Computed values

[r²SCAN+rVV10] KCdI3 in Pm-3m, at 8 GPa: calculated minimum vertical band gap = 1.049 eV
[DFT (PBE)] SrMg2N2 in P-3m1, -3.6% biaxial strain parallel to (0001): E(ε) − E(0) = 27.22 meV/atom, average of the two in-plane principal stresses (tension taken as positive) = -8.693 GPa
[DFT (PBE)] Sr2NbTiO6 in P4/mmm: formation energy from the elements = -3.0 eV/atom
[DFT (PBEsol)] Ge2Sc2S5, sheet: ionization energy = 5.9 eV
[DFT (PBE)] Sc3InN4 in P-43m, +1% biaxial strain parallel to (111): cell volume per atom = 15 A^3/atom
[GLLB-SC] GeBi3SbTe7 in P3m1: hole effective mass (harmonic mean over directions) = 0.099 m0
[hybrid DFT (HSE06)] RbCuTiN2 in P-4m2: calculated energy gap = 1.8 eV
[DFT (PBE)] VCr2AlO6 in R3, +2% biaxial strain parallel to (0001) (remark: not the ground state): unit-cell parameter a = 5.084 Å, c lattice constant = 13.33 Å, calculated density = 4.641 g/cm3, average nearest-neighbour interatomic distance = 1.962 Å, shortest Cr–neighbor distance in the first coordination shell = 1.997 Å, largest Cr–ligand distance in the first coordination shell = 2.059 Å
[DFT (PBEsol)] paraelectric lithium tantalate, uniaxial strain ε = -1% along [0001]: cell volume per atom = 11 A^3/atom [experiment: unstrained LiTaO3 (R3c): volume = 10.56 Å³/atom (diffraction)]
[DFT (r2SCAN)] ScPb2TaO6 in Pmm2, uniaxial strain ε = -1% along [100]: unit-cell parameter a = 3.984 Å, unit-cell edge length b = 8.148 Å, c lattice constant = 4.248 Å, calculated density = 8.866 g/cm3, average nearest-neighbour interatomic distance = 2.045 Å, shortest Ta–neighbor distance in the first coordination shell = 1.847 Å
[DFT (PBEsol)] TaNbO4 in Cmmm, at 3 GPa: density of states within about 0.2 eV of the Fermi energy = 0.469 states/eV per atom
[hybrid DFT (HSE06)] Al4PN3 in P-43m (remark: doubtful: the step to a band edge, which was taken from another method's bands, may not hold here): calculated minimum vertical band gap = 0.622 eV
[DFT (PBE)] ZrIrSi2 in Pmn2_1: cell volume per atom = 16 A^3/atom
[DFT (PBEsol)] LaScTa2O8 in P2: cell volume per atom = 13 A^3/atom
[DFT (PBEsol)] NbW5 in Cmmm, at 3 GPa: cell volume per atom = 16 A^3/atom
[DFT (PBEsol)] Ni in Im-3m: density of states within about 0.2 eV of the Fermi energy = 1.684 states/eV per atom, mean Fermi speed = 2.637 10⁵ m/s, spin polarisation in the vicinity of the Fermi level = -63.05 %, largest on-site spin moment = 0.579 μB [experiment: Ni (Fm-3m): ordered moment = 0.62 μB (for Ni, neutron scattering)]
[SevenNet-l3i5 (machine-learned potential)] TiCoAl2 in P3m1 (remark: doubtful: it relaxed to a cell whose proportions differ from the given one's by over 8%; without LO-TO splitting): highest phonon wavenumber at q = 0 (without LO–TO splitting) = 407 cm^-1
[DFT (PBEsol)] lanthanum zinc titanate (La2ZnTiO6) in R-3 (remark: doubtful): effective mass of electrons = 1.91 m0
[r²SCAN+rVV10] NbWSSe3 in P3m1, ε_biax = +2% in the (0001) plane, all other strains zero: density of states within about 0.2 eV of the Fermi energy = 0.491 states/eV per atom
[PET-OMat-S+D3(BJ) (machine-learned potential)] InAlSb2 in P3m1: elastic constant C44 = 18.02 GPa, Poisson's ratio (Hill) = 0.305, Vickers hardness H_V from an empirical formula = 3.072 GPa, longitudinal sound speed in the polycrystalline material = 3.811 km/s, shear sound speed (polycrystalline) = 2.017 km/s, Debye characteristic temperature from elastic data = 211.4 K
[PBE+D3] CdSn5O6 in Pm, pressure: 2.5 GPa: density of states within about 0.4 eV of the Fermi energy = 0.076 states/eV per atom
[DFT (PBE)] Ti2YAl3O9 in Cmmm: total magnetic moment per atom = 0.1 Bohr magnetons per atom
[DFT (LDA)] TiO2 in P3221, +1.5% biaxial strain in the (0001) plane: effective mass of electrons = 1.61 m0 [experiment: unstrained TiO2 (anatase, I41/amd): electron mass = 1 m_e (approximate)]
[DFT (PBE)] CdZn2Te3 in P3m1, uniaxial strain ε = -1% along [1-100]: mean lateral strain ε_lat = 0.288 %
[DFT (PBEsol)] RuNiGe2 in P2_1/m, +1.2% biaxial strain parallel to (001): unit-cell parameter a = 5.727 Å, unit-cell edge length b = 3.140 Å, c lattice constant = 6.239 Å, calculated density = 9.027 g/cm3, average nearest-neighbour interatomic distance = 2.402 Å, shortest Ni–neighbor distance in the first coordination shell = 2.376 Å
[DFT (PBE)] InAl2GaPAs3 in Pm, +1.5% biaxial strain parallel to (001): effective mass of electrons = 0.06 m0
[DFT (r2SCAN)] WVO3F2 in Cmcm: largest on-site spin moment = 2.550 μB
[DFT (PBE)] GeSi6 in R3m, +3% shear strain between [11-20] and [1-100]: E(ε) − E(0) = 3.769 meV/atom, stress in shear = 1.930 GPa
[DFT (PBE)] hexagonal lanthanum oxide in P-3m1, uniaxial strain ε = -2% along [0001]: E(ε) − E(0) = 2.027 meV/atom, axial stress under uniaxial loading (tensile positive) = -1.791 GPa
[HSE06@PBE] Ta3NbO10 in Pmm2, uniaxial strain ε = +4.5% along [001]: calculated minimum vertical band gap = 4.514 eV
[hybrid DFT (HSE06)] lead chloride (PbCl2), sheet, under an in-plane biaxial strain of +4.5%: ionization energy = 7.9 eV
[hybrid DFT (HSE06)] In2NAs in P-4m2: calculated energy gap = 0.0 eV